Calculated properties

[SevenNet-l3i5 (machine-learned potential)] ordered In0.5Ga1.5O3 [Cm]: volume = 12 Å³/atom
[SCAN] Sr2ZrPbO6 [P4/mmm]: calculated smallest direct gap = 1.281 eV
[AM05] Ag2CoSn [Fm-3m]: net moment = 0.3 μB/atom
[PET-OMat-S (machine-learned potential)] ordered Cd0.5Zn0.5S0.75Se0.25 [P3m1]: energy of formation = -0.7 eV/atom
[rSCAN] alpha-titanium: volume = 17 Å³/atom; vs observed: volume 17.64 Å³/atom (diffraction)
[MACE-MPA-0 (machine-learned potential)] TiCrCN [P4/mmm] (remark: not the ground state): volume = 9 Å³/atom
[PET-OMAD-S (machine-learned potential)] CO2 [P42/mnm] (remark: doubtful: it relaxed to a cell whose proportions differ from the given one's by over 8%): volume = 10 Å³/atom; vs observed: CO2 (Pa-3): volume 14.82 Å³/atom (150 K, diffraction)
[PBE+U] FeWO3F2 [Cmcm]: energy of formation = -2.3 eV/atom
[PBE+D3(BJ)] ordered SnS1.75Se0.25 [P3m1], +4.5% [0001] uniaxial strain: mean transverse strain = -0.271 %
[DFT-r2SCAN] body-centered cubic nickel, under an applied pressure of 10 GPa: density of states within about 0.2 eV of the Fermi level = 1.595 states/eV per atom, mean Fermi velocity = 3.325 10⁵ m/s
[DFT (LDA)] ordered Al0.5Ga0.5N [P3m1]: calculated band gap = 3.2 eV
[DFT-PBEsol] KLaTi2O6 [Amm2], +2% [100] uniaxial strain: lattice constant a = 7.960 Å, lattice constant b = 5.466 Å, lattice constant c = 5.466 Å, density = 5.163 g/cm³, mean distance to the nearest neighbour = 2.098 Å, shortest distance from K to its first shell of neighbours = 2.730 Å